formula	space group	system	experiment	functional	calculated band gap [eV]
NbWSSe3	Pmn21	2D form, 3 ML	-	HSE06+D3(BJ)	0.00
(100) Ag2HgGeTe4 surface	I-42m	15.8 Å thick layer	-	r²SCAN+D3(BJ)	0.68
Cs2CuAs	Cmcm	-	-	HSE06 hybrid DFT	1.74
LaTa2Si2C	P4/mmm	-	-	HSE06 hybrid DFT	0.00
Sr6Si2SO	C2/m	-	-	LDA (VWN)	0.55
Ru3CoNi2	Cm	-	-	HSE06 hybrid DFT	0.00
Nb3N2	R-3c	-	-	HISS	0.00
(10-10) Pb3Sn3S2Se4 surface	P-3m1	3.6 Å thick layer	-	HSE06 hybrid DFT	1.26
Mn3Ni2	P4/mmm	-	-	HSEsol	0.00
Ba2Cu2Cd2S5	C2/m	-	band gap = 2.21 eV (UV-vis diffuse reflectance)	HISS+SOC	2.67
Sc4BBi2	I4/mmm	-	-	DFT (PBEsol)	0.00
Pt5Zn	P4/mmm	(110) surface, 9.7 Å film	-	HSE06 hybrid DFT	0.00
Pu2BiSb	P4/mmm	-	-	HSE06 hybrid DFT	0.00
(11-20) V3Cr4 surface	R3m	4.0 Å thick layer	-	HSE06 hybrid DFT	0.00
Ni3Bi2Te2	-	(001)-oriented slab, thickness: approx. 12 Å, indexing: ordered cell	-	HSE06 hybrid DFT	0.00
(100) φ-AgIn2 surface	-	6.8 Å thick layer	bulk AgIn2 (C16, I4/mcm): band gap = 0 eV (a metal, no gap)	HSE06 hybrid DFT	0.00
(001) Ni5Si surface	Pmmn	9.8 Å thick layer	-	HSE03	0.00
(010) Cd3HgSeTe3 surface	Cm	11.3 Å thick layer	-	HISS	1.94
(010) Ag2Cu7Al3 surface	Imm2	5.5 Å thick layer	-	HISS	0.00
Ni3Al2	Fdd2	-	-	r²SCAN+rVV10	0.00
(001) pyrite-type FeTe2 surface	-	15.4 Å thick layer	bulk FeTe2 (Pnnm): band gap = 0.35 eV (electrical transport)	HISS	1.54
MgPd3Cu2	P-3m1	-	-	DFT (PBEsol)	0.00
AgAuO3	Cc	-	-	HSE06 hybrid DFT	2.03
(110) Heusler TiNi2Sn surface	-	4.3 Å thick layer	bulk TiNi2Sn (Heusler, Fm-3m): band gap = 0 eV (a metal, no gap)	HSE12s+SOC	0.00
MgHfBi	-	(100)-oriented slab, film thickness ca. 11 Å, Miller indices {110} in the underlying tetragonal lattice, Al substitution at the outermost Mg positions	-	HISS	0.00
AlBN2	R3m	-	-	sX-LDA	4.16
HfRh2Al5	I4/mmm	-	-	HSE06 hybrid DFT	0.00
ordered Hf0.5Ti0.5S	Imm2	-	-	HSE06 hybrid DFT	0.00
(110) Ca3ZrPd4 surface	P4/mmm	4.8 Å thick layer	-	DFT (PBEsol)	0.00
Ag5AuO4	C2/m	-	-	mTASK	0.00
(010) Sr6SeTe5 surface	C2/m	13.9 Å thick layer	-	GW (G0W0 from PBEsol)	2.98
(001) orthorhombic CaZrO3 surface	-	11.1 Å thick layer	-	HSE03	5.21